In experiments on unstrained InSe (gamma (layered), R3m), the highest zone-centre phonon is 227 cm⁻¹ (Raman). According to PET-OMAD-S (machine-learned potential), B1 InSe (+2.25% biaxial strain in the (001) plane) (remark: without LO-TO splitting) has a highest phonon wavenumber at q = 0 (without LO–TO splitting) of 125 cm^-1.